First-principles data

As measured, unstrained CaO (Fm-3m) has a volume of 13.92 Å³/atom (300 K, diffraction). With DFT-HSE06, we obtain for rock-salt calcia in Fm-3m (-2.4% [110] uniaxial strain) a cell volume per atom of 13.6 Å^3/atom.